Simulation summary

With EV93, we obtain for O-site Br (Br_O) (2-fold site) in palmierite-type Sr3V2O8 (1/16 substitution) (remark: doubtful: the cell's symmetry or starting geometry may have kept it from a lower structure) a computed widest gap in the density of states around EF of 3.203 eV and a computed highest occupied to lowest unoccupied eigenvalue gap of 0.000 eV. Experimentally, undoped Sr3V2O8 (R-3m) has a band gap of 3.45 eV (powder, 295 K, UV-visible diffuse reflectance).

Calculations on a neutral S vacancy defect (Vac_S) (site 3 of 3) in monoclinic Hg2Zn2S3Se (#6) (32-atom simulation cell) with LDA yield a computed widest gap in the density of states around EF of 1.121 eV and a computed highest occupied to lowest unoccupied eigenvalue gap of 1.121 eV.

Calculations on a neutral Ir vacancy defect (Vac_Ir) in trigonal NaIrS2 (#164) (36-atom simulation cell) with HSE yield a computed widest gap in the density of states around EF of 1.689 eV and a computed highest occupied to lowest unoccupied eigenvalue gap of 0.000 eV.

Calculations on rhombohedral KBiSTe (#160) with LDA yield a computed widest gap in the density of states around EF of 1.297 eV and a computed highest occupied to lowest unoccupied eigenvalue gap of 1.297 eV.

Calculations on rhombohedral AgInS2 (#160) with HSE yield a computed widest gap in the density of states around EF of 1.509 eV and a computed highest occupied to lowest unoccupied eigenvalue gap of 1.509 eV. Experimentally, AgInS2 (chalcopyrite, I-42d) has a band gap of 1.9 eV (direct, at unspecified low temperature, electroreflectance).

Calculations on tetragonal YSc5N6 (#123) with revPBE0 yield a computed widest gap in the density of states around EF of 1.627 eV and a computed highest occupied to lowest unoccupied eigenvalue gap of 1.627 eV.

Calculations on O-site P (P_O) (site 2 of 2) in orthorhombic LaGaO3 (1/24 substitution) with HSE (remark: doubtful: the cell isn't fully relaxed) yield a computed widest gap in the density of states around EF of 1.901 eV, a computed highest occupied to lowest unoccupied eigenvalue gap of 1.560 eV, a total magnetization of the cell of 1 Bohr magnetons and a largest local spin magnetic moment μ_spin of 0.409 Bohr magnetons. Measurements on undoped LaGaO3 (Pnma) find a band gap of 4.4 eV.

Calculations on KBaVF6 (P3m1) with PBE0 (remark: doubtful) yield a computed widest gap in the density of states around EF of 4.450 eV.